[PBEsol+SOC] Rb₂NaHoF₆ (I4/m) (remark: doubtful): maximum local spin moment = 3.748 μB, largest single-atom μ_orb (magnitude) = 3.046 μB
[r2SCAN+rVV10] WNi₂Cu (P4/mmm), (110) surface plane, 7.5 Å film: electron work function = 4.76 eV
[r2SCAN0] BaCuAuP₄ (Fdd2) (remark: doubtful: it includes the strain energy of another functional's geometry): energy relative to the composition-weighted average of BaAu₂P₄ and BaCu₂P₄ in their Fddd forms = -2.954 meV/atom
[r2SCAN+SOC] Y₃Sc₅N₈ (Cm), substitutional sulfur on the nitrogen site (site 4 of 8), 1 in 16: calculated largest gap near EF = 0.394 eV, calculated gap between the highest occupied and lowest unoccupied levels = 0.000 eV
[PBEsol] Ti₃Se₄ (C2/m), (110) surface plane, 13.3 Å film: calculated bandgap energy = 0.00 eV [observed: bulk Ti3Se4 (C2/m): band gap = 0 eV (metallic, no gap)]
[AM05] Au₃InSbBi (P2₁/m), (010) surface plane, 8.2 Å film: electron work function = 3.89 eV
[PBEsol] Ca2Pb (Pnma), (100) surface, 7.4 Å film: surface energy per unit area = 0.70 J/m^2
[r²SCAN] MnNi₃Ga (C2/c), (001) surface plane, 8.2 Å film: density of states N(E) averaged over approximately EF ± 0.2 eV = 0.644 states/eV per atom, spin polarization around the Fermi energy = -33.03 %, maximum local spin moment = 4.031 μB
[r2SCAN+D3(BJ)] CaScCuSe₃ (P2₁/m), (001) surface plane, 16.9 Å film: ionization potential (IP) = 5.01 eV
[GAM] Sc₂CoSiGe (C2/m), (010) surface plane, 3.9 Å film: electron work function = 3.67 eV
[BLYP] SrLaAsSe (R3m), P substituting for Se, 1 in 7 (remark: doubtful): total spin moment per cell = 0.253 μB, maximum local spin moment = 0.072 μB
[SevenNet-l3i5 (machine-learned potential)] Ti₂VFe (P4/mmm): K0 = 164 GPa